{"formula": "γ-SeO2", "sg": "Pmc21", "xc": "PET-MAD-S 1.6+D3(BJ) (machine-learned potential)", "mean atomic volume [Å3/atom]": 14, "experiment": "SeO2 (P42/mbc): volume = 14.65 Å³/atom (173 K, diffraction)"}
{"formula": "orthorhombic ordered Sc0.75In0.25N", "sg": "Pmmm", "case": "(010) in-plane biaxial strain of -2.4%", "xc": "r²SCAN", "mean atomic volume [Å3/atom]": 11}
{"formula": "rhombohedral ordered Cd0.25Hg0.75S0.25Te0.75", "sg": "R3m", "xc": "PET-MAD-S 1.6 (machine-learned potential)", "mean atomic volume [Å3/atom]": 33}
{"formula": "Y2ScInN4", "sg": "P4/mmm", "case": "-1.5% biaxial strain in the (001) plane", "xc": "PBEsol", "mean atomic volume [Å3/atom]": 13}
{"formula": "orthorhombic calcium peroxide (CaO2)", "sg": "Cmcm", "xc": "r²SCAN", "mean atomic volume [Å3/atom]": 14}
{"formula": "CdI2-type tin diselenide", "case": "ε_[1-100] = +0.75%, uniaxial", "xc": "LDA", "mean atomic volume [Å3/atom]": 25, "experiment": "unstrained SnSe2 (P-3m1): volume = 25.73 Å³/atom (diffraction)"}
{"formula": "orthorhombic ordered In0.5Ga0.5BAs2", "sg": "Amm2", "xc": "HSE06", "mean atomic volume [Å3/atom]": 19}
{"formula": "Ti3S2O4", "sg": "C2/m", "xc": "HSE06+D3(BJ)", "mean atomic volume [Å3/atom]": 14}
{"formula": "monoclinic Ag4C2S3O3", "sg": "Pm", "xc": "PBEsol", "mean atomic volume [Å3/atom]": 18}
{"formula": "tetragonal ScZn2Ge", "sg": "P4/mmm", "xc": "PBEsol", "mean atomic volume [Å3/atom]": 16}
{"formula": "trigonal Ge3Si2C", "sg": "P3m1", "case": "(10-10) in-plane biaxial strain of +1%", "xc": "LDA", "mean atomic volume [Å3/atom]": 18}
{"formula": "orthorhombic PtNiGeSi", "sg": "Pmm2", "xc": "PBEsol", "mean atomic volume [Å3/atom]": 14}
{"formula": "trigonal Zn2MnI6", "sg": "P-31m", "xc": "r2SCAN+rVV10", "mean atomic volume [Å3/atom]": 32}
{"formula": "cubic ordered CdTe0.75Se0.25", "sg": "P-43m", "xc": "r²SCAN", "mean atomic volume [Å3/atom]": 34}
{"formula": "monoclinic Hf3S2Se2Te2", "sg": "C2/m", "xc": "r2SCAN+D3(BJ)", "mean atomic volume [Å3/atom]": 27}
{"formula": "orthorhombic ordered W0.5Mo0.5Te2", "sg": "Cmm2", "xc": "vdW-DF", "mean atomic volume [Å3/atom]": 29}
{"formula": "orthorhombic Au6LiAg", "sg": "Cmmm", "xc": "BEEF-vdW", "mean atomic volume [Å3/atom]": 18}
{"formula": "orthorhombic BeCd2S2Se", "sg": "Imm2", "xc": "PBEsol", "mean atomic volume [Å3/atom]": 22}
{"formula": "cubic ordered Mg0.25Hg0.75Te", "sg": "P-43m", "xc": "PBEsol", "mean atomic volume [Å3/atom]": 34}
{"formula": "monoclinic ordered Sr0.5Ca1.5Pt2Ga", "sg": "C2", "xc": "PBEsol", "mean atomic volume [Å3/atom]": 21}
{"formula": "monoclinic ordered Zn0.25Hg0.75Se", "sg": "Cm", "xc": "PET-OMat-S+D3(BJ) (machine-learned potential)", "mean atomic volume [Å3/atom]": 28}
{"formula": "tetragonal silicon phosphide (SiP)", "sg": "I4mm", "xc": "optB88-vdW", "mean atomic volume [Å3/atom]": 17, "experiment": "SiP (Cmc21): volume = 20.64 Å³/atom (293 K, diffraction)"}
{"formula": "PtNi2Si4", "sg": "R-3m", "case": "at 6 GPa", "xc": "HSEsol", "mean atomic volume [Å3/atom]": 13}
{"formula": "hexagonal NaBeSb", "sg": "P63/mmc", "xc": "BEEF-vdW", "mean atomic volume [Å3/atom]": 24, "experiment": "volume = 23.10 Å³/atom (diffraction)"}
{"formula": "tetragonal NbTaSi", "sg": "I4/mmm", "xc": "r2SCAN+SOC", "mean atomic volume [Å3/atom]": 17}
{"formula": "Ti2Zn3Ga", "sg": "Pmm2", "xc": "PBEsol", "mean atomic volume [Å3/atom]": 15}
{"formula": "pyrite-type magnesium peroxide", "xc": "PET-OMat-S (machine-learned potential)", "mean atomic volume [Å3/atom]": 10}
{"formula": "Mo2Si", "sg": "P4/nmm", "xc": "PBEsol", "mean atomic volume [Å3/atom]": 15}
{"formula": "InVO4", "sg": "I41/a", "xc": "LDA", "mean atomic volume [Å3/atom]": 11, "experiment": "InVO4 (Cmcm): volume = 13.53 Å³/atom (diffraction)"}
{"formula": "monoclinic Mg2CuAgAl2", "sg": "C2/m", "xc": "PBEsol", "mean atomic volume [Å3/atom]": 17}
{"formula": "β-tin", "sg": "I41/amd", "case": "ε_[100] = -1.2%, uniaxial", "xc": "PBEsol", "mean atomic volume [Å3/atom]": 27, "experiment": "unstrained Sn (I41/amd): volume = 27.05 Å³/atom (diffraction)"}
{"formula": "SrMgAu2Si2", "sg": "P-3m1", "xc": "HSE06", "mean atomic volume [Å3/atom]": 20}